| Formula | Space group | Case | Theory | Remark | Result | expt. |
|---|---|---|---|---|---|---|
| CaCl6Mg2 | C2/m, No. 12 | nanosheet, layer number N = 1 | r2SCAN+D3(BJ) | - | E_vac − E_CBM 2.40 eV | - |
| BiIO2Sr(100) surface | Cmcm, No. 63 | 11.7 Å slab | r2SCAN+D3(BJ) | doubtful: it includes the strain energy of another functional's geometry | surface energy 1.02 J/m² | - |
| MgO2Zn(110) surface | P4/mmm, No. 123 | 8.5 Å slab | revPBE | - | ionization potential 4.37 eV | - |
| Al4N3P | P3m1, No. 156 | - | DFT (r2SCAN) | without LO-TO splitting | highest phonon wavenumber at q = 0 (without LO–TO splitting) 780 cm⁻¹ | - |
| InIrLi2 | F-43m, No. 216 | neutral Ir vacancy, 32-site supercell, all Δμ = 0 relative to the elemental phases | PET-OMAD-S (machine-learned potential) | - | formation enthalpy 0.19 eV | - |
| GeSi15 | Amm2, No. 38 | neutral Si vacancy (site 3 of 8), Si-rich environment, 32 atoms per supercell | LAK | doubtful: it includes the strain energy of another functional's geometry | formation enthalpy 3.83 eV | - |
| AgInLi2 | F-43m, No. 216 | neutral Ag on the Li site (next to 4 Ag and 4 Li), 32-site supercell | DFT (r2SCAN) | - | average outward relaxation of the first-neighbor shell around the defect -0.007 angstrom; displacement d_max of the most displaced host atom 0.035 angstrom | - |
| FeO(101) surface | P42/mmc, No. 131 | 4.8 Å slab | DFT (PBEsol) | not the ground state | density of states within about 0.2 eV of the Fermi energy 0.647 states/eV per atom; near-E_F spin polarization -82.38 %; largest local magnetic moment (spin contribution) 3.099 μ_B | - |
| Cd(111) surface | Fm-3m, No. 225 | 17.7 Å slab | DFT (PBE) | - | WF 3.87 eV | Cd (hcp (A3), P63/mmc): work function = 3.92 eV (thermionic) |
| GeIn2O7Si | Cm, No. 8 | neutral O vacancy (site 4 of 5), 33-site supercell, all Δμ = 0 relative to the elemental phases | DFT (PBE) | doubtful: it includes the strain energy of another functional's geometry | formation enthalpy 3.19 eV | - |
| CoNiPd2(110) surface | Pmm2, No. 25 | 6.4 Å slab | DFT (r2SCAN) | - | net magnetization 0.93 μ_B/atom | - |
| AgAl2Cu | R3m, No. 160 | - | MACE-MPA-0 (machine-learned potential) | - | elastic tensor component C44 32.57 GPa; Poisson's ratio (Voigt–Reuss–Hill average) 0.351; v_L (polycrystal) 4.685 km/s; transverse wave speed c_T in a polycrystalline solid 2.242 km/s; θ_D from elastic constants 300.7 K | - |
| NiFe | C2/m | (100) surface, 8.3 Å film | DFT (r2SCAN) | doubtful: it includes the strain energy of another functional's geometry | surface energy 2.10 J/m² | - |
| monoclinic ZrO2 | P21/c | (010) surface, 7.9 Å film | HSE06@PBE | - | theoretical energy gap 3.57 eV | bulk ZrO2 (P21/c): band gap = 5.5 eV |
| GeN4Si2 | P21/m, No. 11 | neutral Ge on the Si site (site 1 of 2), 28-site supercell | HSE06@PBE | - | theoretical max. energy gap near E_F 5.268 eV; theoretical highest occupied to lowest unoccupied eigenvalue gap 5.268 eV | - |
| GaSb | - | neutral Sb vacancy, Ga-rich environment, 32 atoms per supercell | SevenNet-0+D3(BJ) (machine-learned potential) | - | formation enthalpy 1.69 eV | - |
| CdO4Zn3 | Pm-3m, No. 221 | - | DFT (PBE) | - | transverse wave speed c_T in a polycrystalline solid 2.805 km/s; θ_D from elastic constants 418.6 K | - |
| Ge5Si3Sn2 | R3m, No. 160 | Sn-site Ga (site 2 of 2), dopant: Ga, 16.7% | DFT (r2SCAN) | - | unit cell dimension a 4.041 angstrom; lattice parameter c 50.18 angstrom; doped-site bond distance d_avg, averaged over the 4 nearest neighbours 2.423 angstrom; relative change in volume per atom -1.967 % | - |
| antifluorite Cl6K2Pt | Fm-3m, No. 225 | neutral Cl vacancy, 36-site supercell | HSE06@PBE | - | theoretical max. energy gap near E_F 1.843 eV; theoretical highest occupied to lowest unoccupied eigenvalue gap 1.843 eV; total magnetic moment per cell 1 μ_B; largest local magnetic moment (spin contribution) 0.458 μ_B | - |
| S3Se3Sn2Ti | R3, No. 146 | nanosheet, layer number N = 1 | r2SCAN+D3(BJ) | - | avg. NN distance r_NN 2.528 angstrom; thickness t measured between outermost atomic centres 2.953 angstrom; unit cell dimension a 6.395 angstrom | - |
| CRe2 | P63/mmc, No. 194 | neutral native C interstitial, 24-site supercell | RPBE | - | density of states within about 0.4 eV of the Fermi energy 0.312 states/eV per atom | - |
| Ge2Sn3SiN8 | Pm | - | GLLB-SC | doubtful | hole eff. mass (directional harmonic avg.) 4.704 mₑ | - |
| CsLiCl2 | P4/nmm | - | hybrid DFT (HSE06) | - | theoretical energy gap 6.54 eV | - |
| AlGaP2(11-20) surface | P3m1, No. 156 | 7.8 Å slab | PBE+D3(BJ) | - | E_vac − E_CBM 3.92 eV | - |
| O4SbTa | Pc, No. 7 | - | DFT (PBEsol) | - | theoretical energy gap 2.07 eV | O4SbTa (Pna21): band gap = 3.7 eV (powder, diffuse reflectance) |
| B2 LuAu | Pm-3m | (110) surface, 14.8 Å film | DFT (PBEsol) | - | surface energy 1.19 J/m² | - |
| C2GeSn | P3m1, No. 156 | - | DFT (PBE) | - | unit cell dimension a 3.429 angstrom; lattice parameter c 11.25 angstrom | - |
| Hf2TiSnS8 | Cm | - | vdW-DF-cx | doubtful: the gap is so narrow that the bands may be inverted | hole eff. mass (directional harmonic avg.) 0.637 mₑ | - |
| TaW | Cmmm, No. 65 | Ta-site Zr, 1 of 16 replaced | DFT (r2SCAN) | - | unit cell dimension a 3.229 angstrom; b-axis lattice constant 4.641 angstrom; lattice parameter c 4.523 angstrom; doped-site bond distance d_avg, averaged over the 8 nearest neighbours 2.831 angstrom; relative change in volume per atom 0.567 % | - |
| In3Sn | I4/mmm, No. 139 | - | revPBE | - | highest zone-center phonon frequency of the computed cell 95.48 cm⁻¹ | - |
| Cu2InO4Sc | P2/m, No. 10 | neutral In on the Sc site, 32-site supercell, all Δμ = 0 relative to the elemental phases | MACE-MPA-0 (machine-learned potential) | - | formation enthalpy 4.79 eV | - |
| CdMg3 | - | thin film exposing the (10-11) face, roughly 7 Å in thickness, outermost Cd sites occupied by Au | DFT (PBEsol) | - | WF 3.79 eV | - |